Computed values

At the r2SCAN level, BeMoO4 (I-4) shows a mean atomic volume of 19.1 Å³ per atom.

In experiments on PdTe2 (trigonal layered CdI2-type, P-3m1), the bulk modulus is 62.9 GPa (powder, 300 K, high-pressure XRD). At the r2SCAN level, PdTe2 (Fd-3m) shows a bulk elastic modulus of 26 GPa.